DFT results

Li2In4GaAlSb4Te4 [P-42m] | r²SCAN+rVV10 | B0 37 GPa
CrSnF7 [C2221] | r2SCAN | B0 59 GPa
Cu4In3AlSe8 [P1] | r²SCAN+rVV10 | B0 67 GPa
Cu3NiTe8 [R-3] | r2SCAN | B0 56 GPa
Cu1 K1 Se2 Te1 Zr1 [P2₁/m] | r2SCAN | B0 32 GPa
LiCuZnTe2 [R3m] | r2SCAN | B0 49 GPa
Mg4 Na1 Ti1 [Pmma] | r²SCAN+rVV10 | B0 37 GPa
Mo6Ni16Si7 [Fm-3m] | r2SCAN | B0 238 GPa
B1 Ir2 Zn2 [Immm] | r2SCAN | B0 191 GPa
Bi1 Cl1 O2 Sr1 [Cmcm] | r²SCAN+rVV10 | B0 50 GPa
B4 C17 Ti14 W4 [P3̄m1] | r2SCAN | B0 282 GPa
Ho1 O4 Pa1 [R3̄m] | r2SCAN | B0 207 GPa
Ni3Al2Si3 [R-3m] | r2SCAN | B0 168 GPa
Cs1 Cu8 Ge8 Tb3 [P4/mmm] | r2SCAN | B0 66 GPa
Bi2 Cl3 Nb1 O4 [P2₁/m] | r²SCAN+rVV10 | B0 46 GPa
FeCrWO6 [P42nm] | r²SCAN+U | B0 221 GPa
S31 Ta16 [R3m] | r2SCAN | B0 37 GPa
BeSnP2 [I-42d] | r²SCAN+rVV10 | B0 81 GPa
rhombohedral Sb₂Se₃ | r²SCAN+rVV10 | B0 36 GPa [experiment: Sb2Se3 (Pnma): bulk modulus = 30 GPa (powder, pressure-volume equation of state)]
La1 O9 Ta2 V1 [P2₁] | r2SCAN | B0 133 GPa
O14 Sb5 Sc1 [P1̄] | r2SCAN | B0 161 GPa
Ba4 La8 O20 Sn1 Zn3 [P2] | r²SCAN+U | B0 109 GPa
Sb2 Sr10 Te7 [I4̄m2] | r²SCAN+rVV10 | B0 35 GPa
Be1 Ca5 Mn11 P12 Zn1 [P1] | r2SCAN | B0 60 GPa
Ag11 O36 V12 [C2] | r²SCAN+U | B0 41 GPa
Al4 Fe1 Ni11 [I4/mmm] | r2SCAN | B0 198 GPa
Fe1 Mo1 Ta4 [P4/mmm] | r2SCAN | B0 219 GPa
Al1 C1 Ti3 [Pm3̄m] | r2SCAN | B0 162 GPa [experiment: bulk modulus = 140.4 GPa (powder)]
B1 Bi1 Hf2 [P6₃/mmc] | r²SCAN+rVV10 | B0 122 GPa
Bi3 F10 I5 Sb2 [P1̄] | r²SCAN+D4 | B0 16 GPa
Cd2 Ga1 N4 Ta1 [I4̄2m] | r2SCAN | B0 153 GPa
RbBO2 [R-3c] | r2SCAN | B0 33 GPa